Computed values

## LiAgRuH6 [P-6m2]
DFT-LDA results
DOS within ~0.2 eV of EF: 0.309 states/eV per atom

## Zn4SSe2Te [I-42m], under uniaxial strain of -3% in the [001] direction
HSE06 hybrid DFT results
theoretical E_gap: 2.29 eV

## RbCdBiI6 [P312], at 3 GPa
GGA-PBEsol results
remark: without LO-TO splitting
highest optical phonon frequency at Γ: 144 cm^-1

## Ta2NbAu [P4/mmm]
TM results
ΔEf: -0.04 eV atom⁻¹

## Zn3Ga2Se6 [R3], under uniaxial strain of +1% in the [0001] direction
DFT-LDA results
theoretical direct band gap: 1.107 eV

## SrZnPdGe2 [I-4m2]
HSE06 hybrid DFT results
ΔEf: -0.61 eV atom⁻¹

## VPbO2 [R-3m], under uniaxial strain of +2% in the [1-100] direction
HSE06 hybrid DFT results
DOS within ~0.2 eV of EF: 0.099 states/eV per atom
spin polarization near EF: 24.37 %
largest local spin magnetic moment μ_spin: 1.681 Bohr magnetons
applied uniaxial stress (σ > 0 for tension): -1.231 GPa

## LuZr2N3 [I4/mmm]
HSE12 results
theoretical E_gap: 0.00 eV

## Au5In [C2/m]
PET-OMat-S (machine-learned potential) results
remark: without LO-TO splitting
highest optical phonon frequency at Γ: 137 cm^-1

## Ti [P6/mmm], -1.2% uniaxial strain along [1-100]
SG4 results
mean atomic volume: 16.4 Å^3/atom
lab value: unstrained Ti (P63/mmc): volume = 17.64 Å³/atom (diffraction)

## ZrRhNiGa [F-43m]
GGA-PBEsol results
theoretical E_gap: 0.00 eV

## HgGe2Sn2Te5 [Imm2]
r2SCAN meta-GGA results
remark: without LO-TO splitting
highest optical phonon frequency at Γ: 144 cm^-1